{"formula": "ScTaIn2As2", "sg": "F222", "case": "+2.25% (001) biaxial strain", "xc": "PBEsol", "cell volume per atom [Å³/atom]": 19.5}
{"formula": "BaSrHf2S6", "sg": "P-6m2", "xc": "PW91", "remark": "doubtful: it includes the strain energy of another functional's geometry", "ΔEf [eV/atom]": -1.76}
{"formula": "HfTa2C3", "sg": "P-3m1", "case": "uniaxial strain ∥ [1-100]: -1.5%", "xc": "SevenNet-0 (machine-learned potential)", "strain-induced change in total energy [meV atom⁻¹]": 2.402, "σ (uniaxial, tension positive) [GPa]": -4.382}
{"formula": "Ta3Al", "sg": "Pm-3n", "xc": "PET-OMAD-S (machine-learned potential)", "isotropic aggregate VP [km/s]": 4.297, "transverse sound velocity vt of the polycrystalline aggregate [km/s]": 2.176, "Debye temperature from elastic wave velocities [K]": 282.1}
{"formula": "In2GaAlSb4", "sg": "R3m", "xc": "LDA", "remark": "without LO-TO splitting", "highest-frequency Γ mode without LO–TO splitting [1/cm]": 317}
{"formula": "Nb2O5", "sg": "P2/m", "case": "uniaxial strain ∥ [010]: -1%", "xc": "r2SCAN", "calculated band gap [eV]": 2.18, "experimental value": "unstrained Nb2O5 (monoclinic, P2/m): band gap = 3.1 eV (powder, diffuse reflectance spectroscopy)"}
{"formula": "Ti2VCN2", "sg": "Imm2", "xc": "PBE", "cell volume per atom [Å³/atom]": 9.4}
{"formula": "ordered GeS0.5Se0.5", "case": "ultrathin sheet", "xc": "SevenNet-l3i5 (machine-learned potential)", "lowest zone-centre optic mode frequency (negative when imaginary) [1/cm]": 63.93}